Simulation summary

Calculations on O₆SnSr₂Ti in I4/m with MACE-MPA-0 (machine-learned potential) yield an enthalpy of formation of -2.83 eV per atom.

Calculations on CNb₂Si in P6₃/mmc with DFT-HSE06 yield a DOS within ~0.2 eV of EF of 0.274 states/eV per atom.

Calculations on SnVAsO6 in P312 with DFT-PBEsol (remark: not the ground state) yield a DOS within ~0.2 eV of EF of 0.428 states/eV per atom, a spin polarization ratio near the Fermi energy of 79.15 % and a highest spin moment of any atom of 1.219 μ_B.

Calculations on Sc3Mo in Immm with r2SCAN+SOC yield a DOS within ~0.2 eV of EF of 1.059 states/eV per atom and a ⟨vF⟩ of 2.289 10⁵ m/s.

Calculations on Ag₂Au₂InLa in Imm2 with DFT-PBEsol yield a G_VRH of 32.85 GPa, an E_VRH of 89.14 GPa, a maximum zone-centre vibrational frequency of the computational cell of 218.9 cm⁻¹, a Poisson's ratio (Hill) of 0.357, a polycrystalline P-wave velocity of 3.553 km s⁻¹ and a S-wave velocity of the polycrystalline material of 1.677 km s⁻¹.

Calculations on Co₂NbSi₂ in I4/mmm (same cell size and shape as Co₂HfSi₂) with MS2 yield a DOS within ~0.2 eV of EF of 0.470 states/eV per atom.

With DFT (LDA), we obtain for Cd2HgZnS4 in R3m an average electron effective mass of 0.09 m_0.

With DFT-HSE06, we obtain for CoCu₁₀Ni in C2/m a net magnetic moment μ of 0.17 μB per atom.

With DFT-r2SCAN, we obtain for Ga₄NbPd₄Zr₃ in Cm a density ρ of 8.914 g/cm^3, an avg. NN distance rNN of 2.685 Å, an a-axis lattice constant of 8.679 Å, a unit cell dimension b of 8.682 Å, a c of 5.721 Å and a conventional unit cell angle β of 112.2 deg.

Calculations on LiO₄PZn in I4̄ (-0.5% strain applied along the [100] axis) with DFT-PBEsol yield a static relative permittivity of 5.8.

With PET-MAD-S 1.6 (machine-learned potential), we obtain for CuInS2 in P3m1 an enthalpy of formation of -0.58 eV per atom. Experiment gives CuInS2 (I-42d) a formation enthalpy of -221.7 kJ/mol.

Calculations on Hg2SeS in C2/m (on the lattice of Pb2SeS) with rVV10 yield a calculated VBM–CBM gap of 0.00 eV.

With DFT-r2SCAN, we obtain for AuCuSn in F4̄3m (remark: without LO-TO splitting) a highest phonon wavenumber at q = 0 (without LO–TO splitting) of 157 cm⁻¹.

Calculations on AgAl₃Ga₂Mg₃ in P6̄2m with SevenNet-0 (machine-learned potential) yield an enthalpy of formation of -0.13 eV per atom.

With DFT-HSE06, we obtain for La₃S₃Se₂TeTl₃ in Cm ([100]–[010] shear strain: +1.8%) a calculated Eg^dir of 2.522 eV, a strain energy Es of 0.743 meV/atom and a tangential stress of 0.412 GPa.

Calculations on BaMgAg2Si in I-4m2 with DFT-HSE06 yield a calculated VBM–CBM gap of 0.00 eV.

With SG4, we obtain for AsGePZn in Cm a DOS within ~0.4 eV of EF of 0.100 states/eV per atom.

With DFT-PBEsol, we obtain for Co₅Pt in Cmmm a net magnetic moment μ of 1.44 μB per atom.

With DFT-r2SCAN, we obtain for Br₅FrK₄ in Immm (remark: without LO-TO splitting) a highest phonon wavenumber at q = 0 (without LO–TO splitting) of 140 cm⁻¹.

Calculations on Cr₂FeS₄ in C2/m (3 GPa) with r2SCAN+rVV10 yield a DOS within ~0.2 eV of EF of 0.547 states/eV per atom.

Calculations on CSi₃ in Imm2 ((001) plane strained biaxially by -4.5%, remaining dimensions unchanged) with DFT-HSE06 yield a calculated VBM–CBM gap of 0.00 eV.

With r2SCAN+rVV10, we obtain for CdS₂Sn in P6₃mc an atomic volume of 26.0 A^3/atom.

Calculations on TaMo2CN2 in Cm with PET-OMat-S (machine-learned potential) yield an enthalpy of formation of -0.59 eV per atom.

With DFT-HSE06, we obtain for AsGaIn₃NP₂ in Pm an atomic volume of 21.9 A^3/atom.

With DFT (LDA), we obtain for CuTi₂W in P4/mmm a DOS within ~0.2 eV of EF of 0.920 states/eV per atom and a ⟨vF⟩ of 3.446 10⁵ m/s.

With PET-OMat-S (machine-learned potential), we obtain for ordered La₂Si₀.₅Ge₀.₅S in I4̄m2 a G_VRH of 35.77 GPa, an E_VRH of 90.46 GPa, an elastic stiffness coefficient c11 of 142.3 GPa, an elastic stiffness coefficient c12 of 27.41 GPa, an elastic stiffness coefficient c13 of 22.08 GPa and an elastic stiffness coefficient c33 of 148.1 GPa.

Calculations on Sb₂SiTe₄ in R3̄m with DFT (LDA) (remark: doubtful: it includes the strain energy of another functional's geometry) yield an enthalpy of formation of -0.04 eV per atom.

Calculations on Ca₂F₂GeTe₂ in P4̄m2 with PET-MAD-S 1.6 (machine-learned potential) yield an atomic volume of 23.7 A^3/atom.

With DFT-HSE06, we obtain for PtTe in P6₃/mmc (remark: without LO-TO splitting) a highest phonon wavenumber at q = 0 (without LO–TO splitting) of 151 cm⁻¹. In experiments on PtTe (R-3m), the highest zone-centre phonon is 185.1 cm⁻¹ (film, Raman).

Calculations on As₄Ca₃Ga₂ in C2/c with MACE-MPA-0 (machine-learned potential) yield an enthalpy of formation of -0.86 eV per atom.

With DFT (LDA), we obtain for Br₆KNaTe in P312 (+0.5% strain applied along the [112̄0] axis) an atomic volume of 32.4 A^3/atom.

Calculations on NbTe in P6₃/mmc with r2SCAN+SOC yield a DOS within ~0.2 eV of EF of 0.694 states/eV per atom and a ⟨vF⟩ of 4.531 10⁵ m/s.